Simulation summary

ordered MoSSe0.5Te0.5 in Cm by rVV10 → bulk modulus B_0 52 GPa
rock-salt NbC in Fm-3m by r2SCAN+SOC → DOS within ~0.4 eV of E_F 0.353 states/eV per atom
SrAl2O4 in Pnma by rigid-ion Morse (force field) → volume per atom 10.3 Å³/atom; vs measured: SrAl2O4 (P21): volume 13.71 Å³/atom (diffraction)
Ge1 Mo1 Si1 in P3212 by GGA-PBEsol (remark: doubtful: the gap is so narrow that the bands may be crossed or inverted) → theoretical E_g (direct) 0.406 eV
Co1 Ni1 Pt4 in P4/mmm, +2.25% uniaxial strain along [100] by HISS → DOS within ~0.2 eV of E_F 0.315 states/eV per atom, spin polarization ratio near the Fermi energy -13.61 %, maximum atom-resolved spin moment 2.516 Bohr magnetons, elastic strain energy 6.761 meV per atom, σ_uniaxial (tensile > 0) 6.673 GPa
Ag1 Au4 In1 in C2/m by r²SCAN → DOS within ~0.2 eV of E_F 0.291 states/eV per atom
Cd2 Cs2 O1 Se2 in C2/m by HSE → mean separation ⟨d⟩ between cesium and its 2 closest neighbors 3.137 Å
Co2 Ni1 Ru1 Si8 in P4/mmm by DFT-LDA → theoretical energy band gap 0.00 eV
AgNi2Cu3 in P6/mmm by GGA-PBEsol → bulk modulus B_0 155 GPa
ordered Zn0.25Cd0.75Se0.25Te0.75 in Pmm2 by MS-PBEl → electron effective mass 0.08 m_0
MgZn7O8 in P3m1 by rigid-ion Morse (force field) → volume per atom 11.7 Å³/atom
VAu3Cu2 in P4/mmm, on the lattice of VPd3Cu2 by HISS+SOC → theoretical energy band gap 0.00 eV
Ge2 Lu1 Mn2 in Fmmm by HSE → theoretical energy band gap 0.00 eV
Hf3S3Se2Te in R3 by optB88-vdW → electron effective mass 0.56 m_0
Ga1 Ni1 Ru1 Si1 in Pmmm by PET-OMat-S (machine-learned potential) → formation energy -0.35 eV/atom
Cu1 La2 Si3 in P-6m2, on the lattice of La2AgSi3 by GGA-PBEsol → basal-plane resistivity due to electron-phonon scattering at 300 K 32.91 μΩ cm, phonon contribution to the c-axis resistivity at 300 K 246.3 μΩ cm, electron mean free path λ (300 K) 4.397 nm
Nb6AlBi in Pm-3, on the lattice of Nb6InBi by r²SCAN → lowest zone-center optical phonon frequency (negative if imaginary) 87.19 cm⁻¹
As2 Bi1 Cs1 Zn4 in P4/mmm by GGA-PBEsol → theoretical energy band gap 0.00 eV
I2 Se2 Zr1 in C2/m, +2% biaxial strain in the (001) plane by vdW-DF2 → volume per atom 37.4 Å³/atom
Cl6 Li1 Mo1 in R-3 by v2-sregTM → total magnetic moment per atom 0.12 μ_B/atom
As1 Ge1 Ta1 in I4mm by optB88-vdW → volume per atom 17.1 Å³/atom
B1 Co2 Ge1 La1 in I4mm by MACE-MPA-0 (machine-learned potential) → bulk modulus B_0 100 GPa
B1 C2 Zn2 in I4/mmm by GGA-PBEsol → lowest zone-center optical phonon frequency (negative if imaginary) 125.7 cm⁻¹
layered LiNbO2 by r²SCAN → low-frequency dielectric constant 14.8